DFT results

* ordered In$_{0.375}$Ga$_{0.625}$Sb (space group I$\bar{4}$m2): PBEsol bulk modulus B$_{0}$ 47 GPa
* Ba2CdB2O6 (space group C2/m), +2% uniaxial strain along [010]: PBEsol softest optical mode frequency at q = 0 (negative if unstable) 83.21 cm-1, average electronic part of the relative permittivity 3.676, polarization-averaged long-wavelength refractive index 1.917
* CaLi$_{2}$Se$_{2}$ (space group P$\bar{3}$m1): r²SCAN volume 21.2 Å³/atom
* SrCa4O5 (space group C2/m), +0.8% biaxial strain in the (001) plane: PBEsol volume 14.4 Å³/atom
* GeS$_{2}$ (space group Fdd2): r²SCAN volume 27.8 Å³/atom; vs observed: volume = 24.82 Å³/atom (diffraction)
* MgZr2N (space group R3m): vdW-DF2 formation energy -0.83 eV atom⁻¹
* GaIn$_{2}$Ru$_{6}$Hf$_{3}$ (space group Immm): PBEsol volume 15.8 Å³/atom
* Mg4IrPtSi2 (space group P-6m2): PET-OMat-S (machine-learned potential) stiffness matrix element C44 65.52 GPa, Poisson's ratio from the Hill-averaged bulk and shear moduli 0.223, aggregate compressional wave velocity V$_{P}$ 5.380 km/s, polycrystalline transverse sound velocity 3.213 km/s, elastic Debye temperature θ$_{D}$ 411.3 K
* GaB$_{3}$As$_{3}$Sb (space group P3m1): SevenNet-0+D3(BJ) (machine-learned potential) shear modulus (VRH average) 38.67 GPa, polycrystalline Young's modulus (Hill) 103.5 GPa, stiffness matrix element C11 163.7 GPa, stiffness matrix element C12 84.54 GPa, stiffness matrix element C13 69.71 GPa, stiffness matrix element C33 189.2 GPa
* Y4P3Sb (space group Cmmm): HSE06 formation energy -1.70 eV atom⁻¹
* HfMnCl$_{6}$ (space group R$\bar{3}$): PBEsol shear modulus (VRH average) 19.09 GPa, polycrystalline Young's modulus (Hill) 44.58 GPa, stiffness matrix element C11 40.71 GPa, stiffness matrix element C12 2.64 GPa, stiffness matrix element C13 16.27 GPa, stiffness matrix element C33 60.78 GPa
* HfTi2Fe3Al6 (space group Imm2): PBEsol formation energy -0.36 eV atom⁻¹
* VTi (space group Imma): PBEsol (remark: doubtful: the cell's symmetry or starting geometry may have kept it from a lower structure) density of electronic states g(E) within roughly 0.2 eV on either side of the Fermi level 1.518 states/eV per atom, mean Fermi velocity ⟨v$_{F}$⟩ 2.366 10⁵ m/s, ħω_p (directional average) 4.471 eV, ρ × λ (directional average) 6.881 10⁻¹⁶ Ω m²
* Bi$_{2}$HfBa (space group R$\bar{3}$m), +2% biaxial strain in the (0001) plane: r2SCAN+SOC volume 34.8 Å³/atom
* FePSe (space group Pmn2$_{1}$): r²SCAN volume 14.9 Å³/atom
* CdLi$_{4}$N$_{2}$ (space group R$\bar{3}$m): PET-OMat-S (machine-learned potential) formation energy -0.32 eV atom⁻¹